Simulation summary

crystal  symmetry  case  theory  volume [Å³/atom]  lab value
GaAl4PSb4  R3m, No. 160  -  r²SCAN  27  -
As2O3  Pnma  -  PET-OMat-S+D3(BJ) (machine-learned potential)  14  As2O3 (P21/c): volume = 16.34 Å³/atom (298 K, diffraction)
La3LuO6  P3m1, No. 156  under an applied pressure of 20 GPa  LDA  13  -
Au2Ni3AgIn2  C222, No. 21  -  SevenNet-0 (machine-learned potential)  16  -
In2Ga2AlAs2Sb3  Cm, No. 8  -  B3LYP  30  -
InTlAl3Sb5  Imm2, No. 44  -  r²SCAN+SOC  32  -
Zr3MoAu2  P4/mmm  -  r²SCAN  19  -
In3AlSb3As  Pmm2, No. 25  -  PET-OMat-S (machine-learned potential)  33  -
Rh2In3  P-3m1, No. 164  uniaxially strained by -2.4% along [0001]  SCAN+rVV10  19  -
Mo2SSe2Te  P3m1, No. 156  -  rVV10  22  -
SrRhZnAl2  I4mm, No. 107  -  HSEsol  20  -
alpha-Ti  -  -  GGA-PBEsol  17  volume = 17.66 Å³/atom (diffraction)
PtNiSi4  R-3m  -  LDA  14  -
IrB  P4/nmm, No. 129  -  GGA-PBEsol  11  -
MgHgZn2S4  R3m, No. 160  ε_biax = -1.2% in the (0001) plane  r²SCAN  22  -
Mo2SiP  Pmn2_1, No. 31  -  r²SCAN+SOC  15  -
PdNiCuGa  I-4m2, No. 119  -  MACE-MPA-0 (machine-learned potential)  13  -
Rh2PtCu3  Pm, No. 6  -  r²SCAN+SOC  13  -
Mg4ZnHgO6  C2/m, No. 12  -  r²SCAN  10  -
Sc2ZrTiAu8  I4/mmm, No. 139  -  r²SCAN  18  -
La3ZnCd  Cmcm, No. 63  -  r²SCAN  30  -
Cu3Au-type ScIr3  -  -  GGA-PBEsol  15  -
Al8P3As4Sb  Pm, No. 6  -  GGA-PBEsol  23  -
YHBr2  P63/mmc  -  HSE06+D3  23  -